Calculated properties

Compound; Space group; System; Theory; Remark; Volume [Å³/atom]; observed
ordered Ge0.5Si0.5C; P-4m2; under an applied pressure of 8 GPa; GFN1-xTB (tight binding); -; 11.3; -
rubidium tin antimonide RbSnSb; P3m1; -; DFT-PBEsol; -; 37.7; -
high-temperature hexagonal barium aluminate; -; +1.5% [1-100] uniaxial strain; DFT-HSE06; -; 15.0; unstrained BaAl2O4 (P6322): volume 14.82 Å³/atom (diffraction)
infinite-layer CaCuO2; -; +2% [100] uniaxial strain; MS-PBEl; -; 12.2; -
B4 zinc oxide; -; -; PET-OMAD-S (machine-learned potential); -; 11.8; volume 11.90 Å³/atom (293 K, diffraction)
zirconium titanium oxide ZrTi5O3; P31m; -; DFT-PBEsol; -; 12.6; -
intermetallic La2PdPt; Amm2; -; PET-OMAD-S (machine-learned potential); doubtful: it relaxed to a cell whose proportions differ from the given one's by over 8%; 24.6; -
ordered Ta3ZnAl0.5In1.5; I4mm; -; DFT-r2SCAN; -; 17.7; -
ordered Sn0.1Si0.3Ge0.6; Cm; -; GFN1-xTB (tight binding); -; 24.3; -
intermetallic Mg6AgZn; I4/mmm; -; DFT-PBEsol; -; 20.1; -
zirconium tungsten molybdenum silicide ZrWMo2Si8; P4/mmm; -; MS0; -; 14.1; -
In4As3N; Pm-3m; -; SevenNet-0 (machine-learned potential); -; 22.1; -
Cu3Ga; Pm-3m; -; DFT-HSE06; -; 12.6; -
vanadium pentafluoride; Cc; under an applied pressure of 1.5 GPa; MACE-MPA-0+D3(BJ) (machine-learned potential); -; 15.8; VF5 (Pnma) at ambient pressure: volume 14.16 Å³/atom (diffraction)
cubic strontium fluoride; Fm-3m; Pnma symmetry before optimization; DFT-PBEsol; -; 16.0; volume 16.26 Å³/atom (diffraction)
Ba2SrH3O3Br3; R3; +2% [11-20] uniaxial strain; DFT-r2SCAN; -; 21.3; -
FrNaCuPo2; I-4m2; -; PET-MAD-S 1.6 (machine-learned potential); doubtful: it relaxed to a cell whose proportions differ from the given one's by over 8%; 35.0; -
Zr8ZnCdGa2; P422; -; DFT-r2SCAN; -; 20.8; -
TaNbSi3C5; P3m1; under an applied pressure of 3 GPa; PET-OMat-S (machine-learned potential); -; 11.9; -
In2Al4AsP3Sb2; C2; -; DFT (LDA); -; 24.5; -
barium lanthanum silver oxide BaLaAgO4; I4mm; -; DFT-HSE06; -; 15.4; -
ordered In0.5Ga0.5Al2PBi2; Cm; -; HISS+SOC; -; 28.0; -
calcium tin selenide Ca2SnSe3; P-3m1; -; PET-OMat-S (machine-learned potential); -; 27.3; -
indium(I) sulfide; Cmcm; ε_biax = -1.5% in the (001) plane; r²SCAN+D4+SOC; -; 23.6; -
CaAl3Zn; I4mm; -; AM05; -; 19.4; -
Rh2CuSi; Fm-3m; -; r²SCAN+SOC; -; 12.4; -
cesium silver sulfide CsAgS; P4/nmm; -; revTPSS; -; 27.8; -
ordered Si0.25Ge0.75O2; P1; -; DFT-r2SCAN; -; 16.7; -
LiCuInAlTe4; I-4; -; PET-MAD-S 1.6 (machine-learned potential); -; 29.9; -
ordered Ba0.5Ca0.5ZnGe; P-3m1; -; DFT-HSE06; -; 24.7; -
Ru2AgCu3; Amm2; -; DFT-r2SCAN; -; 13.4; -
zincblende cadmium selenide; F-43m; ε_biax = +1.5% in the (111) plane; DFT-PBEsol; -; 28.6; unstrained CdSe (P63mc): volume 28.05 Å³/atom (diffraction)